Experimentally, unstrained Mg2GeSe4 (orthorhombic, Pnma) has a band gap of 2.02 eV (single crystal). Calculations on Mg₂GeSe₄ in Fd-3m (+1.5% (001) biaxial strain, out-of-plane dimension fixed) with LC-ωPBE yield a calculated lowest direct bandgap of 4.980 eV, an energy relative to the unstrained structure of 4.933 meV per atom and a mean in-plane stress (negative in compression) of 2.488 GPa.
With B3PW91, we obtain for GaAl₄As₅ (gallium aluminum arsenide) in I-4m2 a calculated lowest direct bandgap of 2.533 eV.
Calculations on K₂ZrCu₂S₄ (potassium zirconium copper sulfide) in C2/m (at the lattice parameters of K₂ThCu₂S₄) with DFT (r2SCAN) yield a calculated lowest direct bandgap of 0.429 eV.
With evGW0@PBEsol, we obtain for SrCaSe4 in P4/nbm (on the lattice of SrCaTe4) a calculated lowest direct bandgap of 2.857 eV and a median energy of optical transitions of 6.511 eV.
Calculations on B2CSe in I-42d with DD-RSH-CAM yield a calculated lowest direct bandgap of 1.651 eV.
With hybrid DFT (HSE06), we obtain for gamma-PdCl2 in P21/c a calculated lowest direct bandgap of 2.465 eV.
Calculations on tellurium(VI) fluoride (TeF₆) in Im-3m (external pressure of 6 GPa) with evGW0@r2SCAN yield a calculated lowest direct bandgap of 11.09 eV.
With DFT-PBEsol, we obtain for LaLuSc₂Se₆ (lanthanum lutetium scandium selenide) in P3m1 (under uniaxial strain of -1.5% in the [1-100] direction) a calculated lowest direct bandgap of 1.088 eV.
Calculations on a nanosheet of argentous fluoride (AgF) (biaxial in-plane strain ε = -1%) with hybrid DFT (HSE06) yield a calculated lowest direct bandgap of 2.992 eV.
Calculations on PdTeO₃ in P2₁/m (-1% (001) biaxial strain) with hybrid DFT (HSE06) yield a calculated lowest direct bandgap of 2.322 eV and a median energy of optical transitions of 7.046 eV.
Calculations on Lu₂NiZnO₆ (lutetium nickel zinc oxide) in C2/m with hybrid DFT (HSE06) yield a calculated lowest direct bandgap of 2.766 eV.
Calculations on monoclinic BiSrO₃ (+1.5% (010) biaxial strain) with hybrid DFT (HSE06) yield a calculated lowest direct bandgap of 2.048 eV and a median energy of optical transitions of 5.575 eV.
Calculations on KAcFeH₆ (potassium actinium iron hydride) in P3m1 with hybrid DFT (HSE06) yield a calculated lowest direct bandgap of 3.743 eV.
With HSE06@PBE, we obtain for InGa₃Al₂N₆ (indium gallium aluminum nitride) in R3 (-3% (11-20) biaxial strain, out-of-plane dimension fixed) a calculated lowest direct bandgap of 3.602 eV.
In the lab, CuScO2 (R-3m) shows an optical gap of 3.88 eV (3-layer polytype, powder, UV-vis absorption spectra). With DFT-PBEsol, we obtain for 3R-CuScO₂ a calculated lowest direct bandgap of 2.208 eV.
With hybrid DFT (HSE06), we obtain for Al₃GaP₃Sb in R3m a calculated lowest direct bandgap of 1.212 eV, a hole effective mass (harmonic mean over directions) of 0.269 mₑ, an isotropic shear modulus μ (Hill approximation) of 46.09 GPa, an E_VRH of 115.7 GPa, an elastic stiffness constant C11 of 147.2 GPa and an elastic stiffness constant C12 of 47.75 GPa.